Task: estimate the HSE06@PBE result for a two-dimensional structure of BN (P-6m2) (2 layers).
Answer: computed band-gap energy 5.72 eV
Measurements on BN (P-6m2) find an optical gap of 6.15 eV (nanostructure, 1 layer, 4 K, deep-UV reflectance contrast).